At the DFT (LDA) level, PtFe (Pm-3m) (on the lattice of NiFe) shows a density of states within about 0.2 eV of the Fermi level of 1.317 states/eV per atom, a mean Fermi velocity of 4.126 10⁵ m/s, a spin polarisation near the Fermi level of -32.78 % and a largest spin moment on one atom of 1.845 μB. As measured, PtFe (P4/mmm) has an ordered moment of 2.8 μB (for Fe, by neutron diffraction, on a bulk sample).
At the DFT (LDA) level, ordered Cs0.5Rb0.5ScSe2 (C2/m, monoclinic) shows a hole mass (harmonic mean over directions) of 0.377 m_e.
At the DFT-r2SCAN level, ordered Hf0.5Zr0.5O2 (Pc, monoclinic) (biaxially strained by -0.5% in the (001) plane) shows a lattice constant a of 5.018 Å, a lattice constant b of 5.227 Å, a lattice constant c of 5.084 Å, a density of 8.310 g/cm³, a mean distance to the nearest neighbour of 2.058 Å and a shortest distance from O to its first shell of neighbours of 2.019 Å.
At the SevenNet-0 (machine-learned potential) level, Li3AuO3 (P42/mnm) shows a formation energy of -1.4 eV per atom.
According to DFT-PBEsol, NaGe2 (P-3m1, trigonal) has a bulk modulus of 32 GPa.
According to DFT-PBE, SnZr3O8 (Amm2) has a computed band gap of 3.1 eV.
At the DFT-r2SCAN level, ordered Mg0.125Cd0.5Zn0.375O (Pm, monoclinic) shows a hole mass (harmonic mean over directions) of 0.463 m_e.
According to rev-vdW-DF2, lead dibromide (Cmce, orthorhombic) has a computed band gap of 2.4 eV. In experiments on PbBr2 (Pnma), the band gap is 4.1 eV (8 K, two-photon excitation spectroscopy).
According to rSCAN, LaBiAl2O6 (P4/mmm, tetragonal) has a computed smallest direct gap of 3.565 eV.
According to DFT-PBE, SnGePbSiO8 (Imm2, orthorhombic) (remark: doubtful: it includes the strain energy of another functional's geometry) has a formation energy of -1.4 eV per atom.
At the DFT-r2SCAN level, PdCuAuSn (Pmm2, orthorhombic) (biaxially strained by -1.2% in the (100) plane) shows a density of states within about 0.2 eV of the Fermi level of 0.336 states/eV per atom, an energy relative to the unstrained cell of 2.440 meV/atom and a mean in-plane stress, positive in tension of -1.902 GPa.
According to MS2, AgBa3N (P63/mmc, hexagonal) (remark: doubtful) has a density of states within about 0.2 eV of the Fermi level of 0.780 states/eV per atom.
At the DFT-PBE level, HfTiN (Cmmm) shows a density of states within about 0.2 eV of the Fermi level of 0.462 states/eV per atom.
According to r2SCAN+rVV10, ZrWMo2Se2Te6 (Pm, monoclinic) (under 4 GPa pressure) has a computed band gap of 0.0 eV.
According to SCAN, ordered Sn0.25Si0.75 (R3m, rhombohedral) has a computed smallest direct gap of 0.665 eV.
According to HSE06@PBE, ordered Sn1.5Si1.5N4 (Pm, monoclinic) has a computed smallest direct gap of 2.857 eV.
According to rev-vdW-DF2, ordered GeS0.25Se0.75 (Pm, monoclinic) has a shortest distance from Ge to its first shell of neighbours of 2.435 Å and a longest distance from Ge to its first shell of neighbours of 2.601 Å.
At the DFT-PBE level, an atomically thin sheet of TiSn2Se6 (-3% uniaxial strain along the shortest lattice vector) shows a transverse strain in the plane of 0.755 %.
At the SevenNet-l3i5 (machine-learned potential) level, FePtNi6 (P4/mmm, tetragonal) (biaxially strained by -1% in the (110) plane) shows an energy relative to the unstrained cell of 2.606 meV/atom and a mean in-plane stress, positive in tension of -3.662 GPa.
According to DFT-r2SCAN, 6H-SiC (P63mc) has a computed smallest direct gap of 3.556 eV. Experiment gives SiC (3C, F-43m) a smallest direct gap of 6.0 eV (298 K).
At the optB88-vdW level, CsW3Cl9 (P-3, trigonal) (biaxially strained by +0.8% in the (0001) plane) (remark: doubtful: the average over energy may be far from the value at the Fermi level itself, and can even change the other way) shows a density of states within about 0.4 eV of the Fermi level of 0.394 states/eV per atom.
According to DFT-PBEsol, copper dialuminide (P-3m1, trigonal) (at the lattice parameters of NiAl2) has a lowest optical phonon at the zone centre (negative if imaginary) of 170.6 cm⁻¹.
According to PBE+D3(BJ), GeSi2N4 (Cc, monoclinic) has a computed smallest direct gap of 3.405 eV.
According to DFT (LDA), MoCoSi4 (R-3m, rhombohedral) has a density of states within about 0.2 eV of the Fermi level of 0.419 states/eV per atom.